DFT results

| Crystal | Symmetry | Case | Functional | Remark | Result | observed |
|---|---|---|---|---|---|---|
| tetragonal thallium niobate (TlNbO3) | #99 | - | r²SCAN | - | mean atomic volume 16.0 Å³ per atom | - |
| tetragonal Ba2CuAuO4 | #123 | - | HSE | - | E_form -1.52 eV/atom | - |
| orthorhombic Mo5Ir | #65 | - | r2SCAN+SOC | - | mean atomic volume 15.5 Å³ per atom | - |
| InAl2N3 | Imm2 | -0.5% biaxial strain in the (010) plane | GAM | - | E_strained − E_unstrained 0.770 meV atom⁻¹; average in-plane stress (σxx + σyy)/2 (tensile > 0) -1.767 GPa | - |
| tetragonal Ti2NbSn | #123 | - | GGA-PBEsol | - | mean atomic volume 17.6 Å³ per atom | - |
| tetragonal SrMg2H6 | #123 | - | HSE | doubtful | conduction-band effective mass 0.38 m0 | - |
| bixbyite indium oxide | - | - | DD-RSH-CAM | - | calculated min. direct gap 3.728 eV | band gap = 2.7 eV |
| rhombohedral Cu2Si | #166 | - | GGA-PBEsol | - | electrical resistivity at 300 K 10.9 μΩ-cm | - |
| NbRh4Al5 | P4/mmm | on the lattice of NbNi4Al5 | r²SCAN | - | electrical resistivity at 300 K 8.6 μΩ-cm | - |
| orthorhombic Hf2TaN | #65 | constrained to the Hf2ZrN lattice | r²SCAN | - | mean NN distance 2.243 angstrom; ⟨dNN⟩ (Ta site, 2-fold coordination) 2.430 angstrom | - |
| cubic BeRu3Ti4 | #229 | - | GGA-PBEsol | - | N(E) within ~0.4 eV of EF 0.384 states/eV per atom; VRH shear modulus G 106.5 GPa; isotropic Young's modulus in the Voigt–Reuss–Hill (VRH) scheme 272.8 GPa; maximum zone-centre phonon frequency ω_max of the modelled cell 452.8 cm⁻¹; energy of mixing ΔE_mix (reference states: BeTi and RuTi, both in space group Pm-3m) 25.62 meV atom⁻¹; Poisson's ratio from the Hill-averaged bulk and shear moduli 0.281 | - |
| tetragonal Mg3ZnO4 | #129 | biaxially strained by -0.75% in the (001) plane | r²SCAN | - | strain perpendicular to the (001) plane 0.572 % | - |
| cubic AuAgZnIn | #216 | - | PET-OMAD-S (machine-learned potential) | - | mean atomic volume 17.4 Å³ per atom | - |
| hexagonal Pd2InAl | #194 | - | mBEEF | - | E_form -0.78 eV/atom | - |
| tetragonal Al5AsSb4 | #82 | - | GGA-PBEsol | without LO-TO splitting | highest optical phonon frequency at Γ 327 cm⁻¹ | - |
| tetragonal CaLiAs | #139 | - | OFR2 | - | mean atomic volume 21.2 Å³ per atom | - |
| 2H-InCuO2 | P63/mmc | - | GGA-PBEsol | - | E_form -1.19 eV/atom | - |
| MgCdZn3Te5 | R3m | - | MACE-MPA-0+D3(BJ) (machine-learned potential) | - | bulk modulus B0 47 GPa | - |
| monoclinic phosphorus (P) | #10 | ε_[010] = -0.5%, uniaxial | rVV10 | without LO-TO splitting | highest optical phonon frequency at Γ 452 cm⁻¹ | unstrained P (orthorhombic A17 black phosphorus, Cmce): highest zone-centre phonon = 467 cm⁻¹ (Raman) |
| SnMoS4 | Cm | +4.5% biaxial strain in the (100) plane | r2SCAN+rVV10 | doubtful: this method may have relaxed the cell to another structure than the given one; without LO-TO splitting | highest optical phonon frequency at Γ 373 cm⁻¹ | - |
| tetragonal TiRu | #123 | - | DFT-LDA | doubtful: it includes the strain energy of another functional's geometry | E_form -0.77 eV/atom | TiRu (Pm-3m): formation enthalpy = -154 kJ/mol (by calorimetry) |
| cubic MgPtCuGa | #216 | - | optPBE-vdW | without LO-TO splitting | highest optical phonon frequency at Γ 276 cm⁻¹ | - |
| tetragonal magnesium boron nitride (Mg3BN3) | #123 | biaxially strained by +3% in the (001) plane | revPBE0 | - | calculated bandgap 1.70 eV | - |
| tetragonal IrPtCu2 | #99 | constrained to the IrNiCu2 lattice | GGA-PBEsol | - | calculated bandgap 0.00 eV | - |